According to DFT-r2SCAN, the point defect Si$_\text{As}$ (site 4 of 4) in Al$_4$GaPAs$_4$ [P1] (1 in 12) has a cell length a of 3.981 Å, a b-axis lattice constant of 5.641 Å, a c-axis length of 10.54 Å, an average nearest-neighbor distance at the 4-coordinate dopant site of 2.426 Å and a ΔV/V (per-atom volumes) of 0.206 %. According to DFT-r2SCAN, rhombohedral double perovskite TaBiBa$_2$O$_6$ has a cell length a of 6.094 Å and a c-axis length of 14.72 Å. According to DFT-r2SCAN, the point defect Ga$_\text{Pb}$ (site 2 of 2) in Pb$_2$IrLiO$_6$ [R3] (1 in 8) has a cell length a of 5.540 Å, a c-axis length of 13.74 Å, an average nearest-neighbor distance at the 6-coordinate dopant site of 2.089 Å and a ΔV/V (per-atom volumes) of -3.109 %. At the DFT-r2SCAN level, the point defect Sc$_\text{Ti}$ (site 1 of 3) in NbTa$_4$Ti$_3$C$_4$ [P3m1] (8.33% Sc) shows a cell length a of 3.097 Å, a c-axis length of 19.80 Å, an average nearest-neighbor distance at the 3-coordinate dopant site of 2.259 Å and a ΔV/V (per-atom volumes) of 0.740 %. According to DFT-r2SCAN, V substituting for Cr in CrRu2Sn [R-3m] (1 in 8) has a cell length a of 4.382 Å, a c-axis length of 10.72 Å, an average nearest-neighbor distance at the 8-coordinate dopant site of 2.657 Å and a ΔV/V (per-atom volumes) of 0.189 %. According to DFT-r2SCAN, Pt$_7$Hf [Fmmm] has a cell length a of 5.599 Å, a b-axis lattice constant of 5.600 Å, a c-axis length of 16.07 Å, a density ρ of 20.35 g/cm³, a mean nearest-neighbour (NN) spacing of 2.792 Å and an average distance from Hf to its 12 nearest neighbors of 2.798 Å. At the DFT-r2SCAN level, the point defect La$_\text{Ca}$ in InNi$_4$Ca$_2$Sb$_3$ [C222] (1 in 6) shows a cell length a of 6.168 Å, a b-axis lattice constant of 6.170 Å, a c-axis length of 10.29 Å, an average nearest-neighbor distance at the 16-coordinate dopant site of 3.358 Å and a ΔV/V (per-atom volumes) of 0.592 %. At the DFT-r2SCAN level, the point defect Li$_\text{Cu}$ (site 2 of 3) in Ga$_3$Cu$_4$MgCa$_2$ [C222] (1 in 12) shows a cell length a of 5.930 Å, a b-axis lattice constant of 5.952 Å, a c-axis length of 10.32 Å, an average nearest-neighbor distance at the 4-coordinate dopant site of 2.521 Å and a ΔV/V (per-atom volumes) of 0.792 %. According to DFT-r2SCAN, the point defect Sn$_\text{Ti}$ in NiAs-type TiSe [P6$_3$/mmc] (1 in 18) has a cell length a of 3.491 Å, a c-axis length of 6.770 Å, an average nearest-neighbor distance at the 6-coordinate dopant site of 2.768 Å and a ΔV/V (per-atom volumes) of 4.136 %. At the DFT-r2SCAN level, the point defect Ag$_\text{Zn}$ (site 1 of 3) in Zn$_4$Pt$_3$La$_2$Mg [C222] (1 in 12) shows a cell length a of 5.771 Å, a b-axis lattice constant of 5.779 Å, a c-axis length of 11.89 Å, an average nearest-neighbor distance at the 8-coordinate dopant site of 2.809 Å and a ΔV/V (per-atom volumes) of 0.587 %. According to DFT-PBEsol, K₄ZnP₂ [R3̄m, rhombohedral] has a cell length a of 5.580 Å, a c-axis length of 25.94 Å, a density ρ of 2.021 g/cm³, a mean nearest-neighbour (NN) spacing of 2.811 Å and an average distance from K to its 9 nearest neighbors of 3.558 Å. Experiment gives it a = 5.664, c = 26.101 Å (diffraction). At the DFT-r2SCAN level, Ga2Al3N5 [C2/m] shows a cell length a of 9.204 Å, a b-axis lattice constant of 4.110 Å and a c-axis length of 6.505 Å. At the DFT-r2SCAN level, the point defect Mn$_\text{Bi}$ in BiAg$_5$Mg$_4$ [P4/mmm] (1 in 4) shows a cell length a of 3.354 Å, a c-axis length of 16.83 Å, an average nearest-neighbor distance at the 14-coordinate dopant site of 3.184 Å and a ΔV/V (per-atom volumes) of -2.045 %. According to DFT-HSE06, KBS$_2$ [R-3c] has a cell length a of 15.70 Å, a c-axis length of 8.642 Å, a density ρ of 1.848 g/cm³, a mean nearest-neighbour (NN) spacing of 2.152 Å and a shortest interatomic contact of 1.766 Å. As measured, it has a = 15.52, c = 8.424 Å (diffraction). At the DFT-r2SCAN level, Pb substituting for As in SrPd2SnAs [Cmme] (1 in 6) shows a cell length a of 6.622 Å, a b-axis lattice constant of 6.667 Å, a c-axis length of 10.11 Å, an average nearest-neighbor distance at the 4-coordinate dopant site of 2.765 Å and a ΔV/V (per-atom volumes) of 1.801 %. According to DFT-r2SCAN, Sn$_4$Ni$_3$ [R-3m] has a cell length a of 4.101 Å and a c-axis length of 26.23 Å. According to DFT-r2SCAN, Co$_2$Fe$_7$ [P-3m1] has a cell length a of 4.011 Å, a c-axis length of 7.408 Å, a density ρ of 8.186 g/cm³, a mean nearest-neighbour (NN) spacing of 2.444 Å and a shortest interatomic contact of 2.434 Å. According to DFT-HSE06, rutile SnO$_2$ [P4$_2$/mnm] has a cell length a of 4.759 Å and a c-axis length of 3.193 Å. Experiment gives it a = 4.737, c = 3.186 Å (rutile, low temperature). At the DFT-r2SCAN level, the point defect Br$_\text{Cl}$ (next to 2 Cd) in CdK$_2$Cl$_4$ [C2/m] (1 in 16) shows a cell length a of 13.16 Å, a b-axis lattice constant of 4.046 Å, a c-axis length of 8.283 Å, an average nearest-neighbor distance at the 2-coordinate dopant site of 2.802 Å and a ΔV/V (per-atom volumes) of 1.686 %. According to DFT-PBEsol, NaIBr3 [P-1] has a cell length a of 6.116 Å, a b-axis lattice constant of 7.440 Å, a c-axis length of 8.560 Å, a density ρ of 3.764 g/cm³, a mean nearest-neighbour (NN) spacing of 2.701 Å and a shortest interatomic contact of 2.472 Å. At the DFT-r2SCAN level, Sn$_4$AgAu$_2$ [R-3m] shows a cell length a of 4.550 Å, a c-axis length of 28.16 Å, a density ρ of 9.639 g/cm³, a mean nearest-neighbour (NN) spacing of 2.827 Å and a shortest interatomic contact of 2.773 Å. At the DFT-r2SCAN level, ZrAgZn2 [Fm-3m] shows a cell length a of 6.427 Å. According to r2SCAN+D3(BJ), the point defect Si$_\text{N}$ in VNCl$_4$ [P-1] (1 in 6) has a cell length a of 6.033 Å, a b-axis lattice constant of 6.830 Å, a c-axis length of 7.661 Å and a ΔV/V (per-atom volumes) of 1.644 %. At the DFT-r2SCAN level, the point defect Ni$_\text{Pd}$ in SnPdBaSi$_2$ [I4mm] (1 in 5) shows a cell length a of 4.593 Å, a c-axis length of 10.54 Å, an average nearest-neighbor distance at the 5-coordinate dopant site of 2.398 Å and a ΔV/V (per-atom volumes) of -1.424 %. According to DFT-r2SCAN, the point defect Zn$_\text{Ni}$ (5-fold site) in Ni$_2$TiSi$_3$ [I4/mmm] (1 in 16) has a cell length a of 3.726 Å, a c-axis length of 23.18 Å, an average nearest-neighbor distance at the 5-coordinate dopant site of 2.317 Å and a ΔV/V (per-atom volumes) of 0.930 %. According to DFT-r2SCAN, the point defect P$_\text{C}$ in orthorhombic W$_2$C (12.5% P) has a cell length a of 4.754 Å, a b-axis lattice constant of 6.123 Å, a c-axis length of 5.321 Å, an average nearest-neighbor distance at the 6-coordinate dopant site of 2.308 Å and a ΔV/V (per-atom volumes) of 3.729 %. According to DFT-r2SCAN, the point defect Al$_\text{Nb}$ in δ′-NbN [P6$_3$/mmc] (1 in 18) has a cell length a of 2.966 Å, a c-axis length of 5.553 Å, an average nearest-neighbor distance at the 6-coordinate dopant site of 2.164 Å and a ΔV/V (per-atom volumes) of -0.759 %. According to DFT-r2SCAN, Hg$_3$S$_2$Se [P3m1] has a cell length a of 4.249 Å, a c-axis length of 10.43 Å, a density ρ of 7.582 g/cm³, a mean nearest-neighbour (NN) spacing of 2.581 Å and a shortest interatomic contact of 2.553 Å. At the r2SCAN+D3(BJ) level, 1T-SnSSe shows a cell length a of 3.743 Å, a c-axis length of 6.083 Å, a density ρ of 5.169 g/cm³, a mean nearest-neighbour (NN) spacing of 2.628 Å and an average interlayer distance d of 6.083 Å. According to DFT-r2SCAN, the point defect Ni$_\text{Co}$ in InCoMn$_2$ [F-43m] (1 in 8) (remark: doubtful) has a cell length a of 6.207 Å, an average nearest-neighbor distance at the 8-coordinate dopant site of 2.687 Å and a ΔV/V (per-atom volumes) of -0.056 %. At the DFT-r2SCAN level, Sr2Au4GaAl3 [P-4m2] shows a cell length a of 4.494 Å and a c-axis length of 10.51 Å. According to DFT-r2SCAN, CuNiZr$_4$ [I422] has a cell length a of 6.571 Å and a c-axis length of 5.179 Å.